DFT results

DFT (PBEsol) gives w-boron nitride (#186) a unit-cell edge length a of 2.541 Å and a unit-cell edge length c of 4.203 Å. As measured, it has a = 2.55, c = 4.213 Å (w-BN, 298 K, X-ray structural analysis).

DFT (PBE) predicts that N replacing C in cubic zirconium carbide (substituted fraction x = 1/16) has a substitutional energy of -2.07 eV.

DFT-LDA gives the (100) surface of RhNiAs (P4/nmm) (7.1 Å film) a density of states N(E) averaged over approximately E_F ± 0.2 eV of 0.613 states/eV per atom.

HSE06@PBE gives the (010) surface of GaAlAs2 (Cm) (8.0 Å film) an ionisation energy of 5.73 eV.

PBE+D3(BJ) predicts that Sb replacing Te (site 2 of 2) in trigonal InGa3Te2S2 (#156) (substituted fraction x = 1/8) has a unit-cell edge length a of 3.888 Å, a unit-cell edge length c of 16.46 Å, an avg. dopant–NN distance (3 neighbors) of 2.670 Å and a volume change per atom of -0.696 %.

DFT (PBEsol) predicts that WCrO6 (P4cc) has an enthalpy of formation of -1.84 eV per atom.

SevenNet-0+D3(BJ) (machine-learned potential) predicts that monoclinic InBiTaSbO8 (#8) has a volume per atom of 13.5 Å^3/atom.

r2SCAN+rVV10 gives an ultrathin sheet of 2H-tin disulfide (#164) (4-layer slab) an E_vac − E_CBM of 5.23 eV. Measurements on SnS2 (P-3m1) find an electron affinity of 4.16 eV (single crystal, 300 K, slight surface contamination, possible band bending, XPS and IPES).

DFT (PBE) predicts that a (11-20)-oriented CuPt-ordered GaP0.5As0.5 surface (6.0 Å thick film) has an E_vac − E_CBM of 4.78 eV.

optB88-vdW gives monoclinic FeCoO4 (#10) a net spin moment of 0.49 Bohr magnetons per atom.

DFT (PBEsol) predicts that a neutral Ba vacancy (site 1 of 3) in Ba5SrO6 (C2/m) (24-atom cell) has a mean outward displacement of first-shell atoms from the defect site of 0.253 Å and a maximum atomic displacement in the host lattice of 0.290 Å.

DFT-LDA gives orthorhombic TaNbW2O8 (#65) a density of states N(E) averaged over approximately E_F ± 0.4 eV of 0.365 states/eV per atom.

HSE06 hybrid DFT predicts that rhombohedral ScAlSb2 (#160) has a calculated E_g^dir of 1.967 eV.

r2SCAN meta-GGA predicts that C replacing P (site 3 of 3) in trigonal ordered AlP0.5As0.5 (#156) (substituted fraction x = 1/12) has a calculated largest E_g near the Fermi energy of 1.596 eV and a calculated energy separation between the highest filled and lowest empty states of 0.000 eV.

PW91 gives a (010)-oriented orthorhombic Li2SbNbO6 surface (#38) (6.6 Å thick film) an E_vac − E_CBM of 5.55 eV.

HSE06 hybrid DFT predicts that a sheet of As2Sb2SeTe5 (Pm) (2 layers) has a calculated VBM–CBM gap of 0.62 eV.

RPBE+D3 gives the (0001) surface of α-quartz SiO2 (P3221) (7.4 Å film) (remark: doubtful: it includes the strain energy of another functional's geometry) an E_surf of 2.15 J/m². Measurements on SiO2 (quartz, P3121) find a mean surface energy of 0.78 J/m² (powder).

DFT (PBEsol) predicts that a (110)-oriented tetragonal ordered Ta0.5Nb0.5Ru surface (#123) (4.3 Å thick film) has an electron work function of 4.44 eV.

DFT-LDA predicts that CuSe (P4/nmm) has a calculated VBM–CBM gap of 0.00 eV.

RPBE gives N replacing O in rhombohedral perovskite lanthanum aluminate (8.33% N-doped) a total spin magnetic moment of the cell of 1 μB and a largest atomic spin magnetic moment of 0.586 μB.

rev-vdW-DF2 predicts that Hf4S4TeSe3 (Cm) (remark: doubtful: it includes the strain energy of another functional's geometry) has an energy of mixing ΔE_mix (reference states: HfSSe and HfSTe, both in space group P21/m) of 3.669 meV atom⁻¹.

SevenNet-0+D3(BJ) (machine-learned potential) gives a neutral S vacancy (site 1 of 3) in monoclinic WMo2S3Se3 (#8) (27-atom supercell, elemental reference states) an E_form of 3.15 eV.

DFT (PBEsol) gives a (11-20)-oriented trigonal FeNiCu surface (#156) (5.0 Å thick film) an electron work function of 4.44 eV.

PET-OMat-S (machine-learned potential) gives Mn replacing Nb in L21 NbNi2Al (substituted fraction x = 1/8) a substitutional energy of 0.46 eV.

DFT (PBEsol) predicts that double perovskite MgLa2TiO6 has a unit-cell edge length a of 5.529 Å, a unit cell dimension b of 5.578 Å, a unit-cell edge length c of 9.574 Å, a calculated density of 6.136 g/cc, a mean nearest-neighbor separation of 2.053 Å and a ∠(a, c) of the conventional cell of 125.2 deg. As measured, MgLa2TiO6 (P21/c) has a = 5.564 Å (powder XRD, on the paper's own axes).

vdW-DF-cx gives monoclinic In4TeSeS2 (#8) a hole effective mass (harmonic mean over directions) of 0.182 m0.

PBE+D3(BJ) gives monoclinic Hf3ZrN4Cl4 (#8) a volume per atom of 16.9 Å^3/atom.

PBE+D3(BJ) predicts that an ultrathin sheet of orthorhombic antimony trisulfide (#62) (2-layer slab) has an E_vac − E_CBM of 4.13 eV.

r2SCAN+rVV10 predicts that rhombohedral Ti4CrFe2Ni (#160) has a density of states N(E) averaged over approximately E_F ± 0.2 eV of 0.547 states/eV per atom.

DFT (PBE) predicts that monoclinic CoFe (#12) has a volume per atom of 11.5 Å^3/atom. As measured, CoFe (Pm-3m) has a volume of 11.66 Å³/atom (diffraction).

DFT (PBEsol) gives matlockite-type BaFCl (P4/nmm) a unit-cell edge length a of 4.358 Å and a unit-cell edge length c of 7.186 Å. Experiment gives it a = 4.394 Å.

DFT (PBEsol) predicts that a neutral Si vacancy in willemite-II silicon nitride (cell size N_atoms = 28) has a mean outward displacement of first-shell atoms from the defect site of 0.123 Å and a maximum atomic displacement in the host lattice of 0.161 Å.